Al2NP (Pmc2_1) was studied in DFT (PBEsol) (remark: doubtful), where its average high-frequency dielectric constant equals 7.908, its Tr(κL)/3 at room temperature equals 50.70 W/(m K), its Tr(κL)/3 at room temperature with zero isotopic mass variance equals 50.70 W/(m K) and its isotropically averaged refractive index n(λ → ∞) equals 2.812.
TaRuCoZn (F-43m) was studied in SevenNet-l3i5 (machine-learned potential), where its lowest Γ-point phonon frequency excluding acoustic modes (imaginary reported as negative) equals 122.8 cm-1.
Na2HgSiS2Se2 (Fmm2) was studied in hybrid DFT (HSE06), where its cell volume per atom equals 26.4 Å³ per atom.
B19 WIr was studied in r2SCAN+rVV10, where its cell volume per atom equals 14.9 Å³ per atom. As measured, it has a volume of 14.78 Å³/atom (diffraction).
Within PET-OMat-S (machine-learned potential), Pb2Sn2Se2STe (Cm) (under biaxial strain of +2% in the (001) plane) is found to have a cell volume per atom of 30.2 Å³ per atom.
Within PBEsol+D3(BJ), CuAgHgGeS4 (I-4) is found to have a cell volume per atom of 20.4 Å³ per atom.
La2InSn (P4/mmm) was studied in DFT (PBEsol), where its calculated band gap Eg equals 0.00 eV.
Si2N2O (Cmc21) was studied in PET-OMAD-S (machine-learned potential), where its Tr(κL)/3 at room temperature equals 63.19 W/(m K) and its Tr(κL)/3 at room temperature with zero isotopic mass variance equals 64.10 W/(m K).
CdSn2I4Br2 (C2/m) was studied in rVV10, where its compression modulus equals 18 GPa.
Within rVV10, YGeTe3 (P-31m) is found to have an electron effective mass of 0.36 m0.
Within DFT (PBEsol), InAl3P3As (Pmm2) (under biaxial strain of -0.75% in the (001) plane) is found to have an E(ε) − E(0) of 0.879 meV per atom and an average in-plane normal stress (+ tensile, − compressive) of -0.854 GPa.
Within DFT (r2SCAN), GaAl2BAs4 (Pm) (remark: doubtful) is found to have a static relative permittivity of 11.4.